Computed values

GGA-PBEsol run on SnGeTe2 (#166), +2% biaxial strain in the (11-20) plane, other dimensions held finished: energy relative to the unstrained structure = 8.530 meV atom⁻¹, average in-plane stress (σxx + σyy)/2 (tensile > 0) = 2.299 GPa
GGA-PBEsol run on Li4AgF5 (C2/m), -1.5% biaxial strain in the (001) plane finished: longest center-to-vertex distance in the Li coordination polyhedron = 2.119 Å, out-of-plane strain ε⊥ for the (001) orientation = 1.544 %
PET-OMat-S (machine-learned potential) run on Al3AsSe3 (#160) finished: elastic tensor component C11 = 59.78 GPa, elastic tensor component C12 = 49.90 GPa, elastic tensor component C13 = 24.17 GPa, elastic tensor component C33 = 27.11 GPa, elastic tensor component C44 = 4.56 GPa
DFT-LDA run on NiMnP (#189), -1.2% biaxial strain in the (0001) plane finished: unit-cell parameter a = 5.653 Å, cell parameter along the c axis = 3.415 Å, mass density = 7.622 g/cm^3, ⟨dNN⟩ = 2.196 Å, minimum first-shell distance around Mn = 2.275 Å, longest center-to-vertex distance in the Mn coordination polyhedron = 2.625 Å
GGA-PBE run on Ga2In2NAs3 (#6), +1% biaxial strain in the (100) plane finished: average volume per atom = 23.2 Å³ per atom
PET-OMAD-S (machine-learned potential) run on Ga4PAs2Sb (#8) finished: average volume per atom = 23.4 Å³ per atom
PET-OMAD-S (machine-learned potential) run on In2Cu3Ag3 (#6) finished: average volume per atom = 15.7 Å³ per atom
GGA-PBEsol run on AgK5S3 (#189), -1.5% biaxial strain in the (0001) plane finished: energy relative to the unstrained structure = 3.058 meV atom⁻¹, average in-plane stress (σxx + σyy)/2 (tensile > 0) = -1.005 GPa
GGA-PBEsol run on beta-NaS (P63/mmc), +3% biaxial strain in the (11-20) plane (remark: without LO-TO splitting) finished: highest Γ-point phonon frequency = 437 cm-1 [experimental value: unstrained NaS (P63/mmc): highest zone-centre phonon 450 cm⁻¹ (powder, Raman)]
LAK run on trigonal elemental selenium (#152) finished: G_Hill = 8.08 GPa, Young's modulus E in the Hill approximation = 20.94 GPa, elastic tensor component C11 = 18.11 GPa, elastic tensor component C12 = 8.49 GPa, elastic tensor component C13 = 14.03 GPa [experimental value: shear modulus 6.6 GPa (trigonal gray, polycrystal), Young's modulus 24 GPa, C11 18.7 GPa (hexagonal, single crystal, 300 K), C12 7.3 GPa (trigonal, single crystal, 298 K), C13 26.2 GPa (hexagonal, single crystal, 300 K)]
r²SCAN run on NiPdPtFe (#47) finished: magnetic moment = 1.26 Bohr magnetons per atom
GW (G₀W₀@PBE) run on Ti3HfO8 (#12) finished: computed minimum vertical band gap = 3.324 eV
r2SCAN+rVV10 run on alpha-lead tin tetrafluoride (#129) finished: average volume per atom = 15.6 Å³ per atom
GGA-PBE run on IrCo2 (C2/c), -1.5% biaxial strain in the (001) plane (remark: doubtful) finished: near-Fermi-level density of states (DOS, window half-width ≈ 0.2 eV) = 1.401 states/eV per atom, energy relative to the unstrained structure = 8.742 meV atom⁻¹
PET-OMat-S (machine-learned potential) run on NdS (Fm-3m), -1% biaxial strain in the (001) plane finished: energy relative to the unstrained structure = 3.385 meV atom⁻¹, average in-plane stress (σxx + σyy)/2 (tensile > 0) = -2.348 GPa
HSE run on AlV4Te8 (#216) finished: magnetic moment = 0.54 Bohr magnetons per atom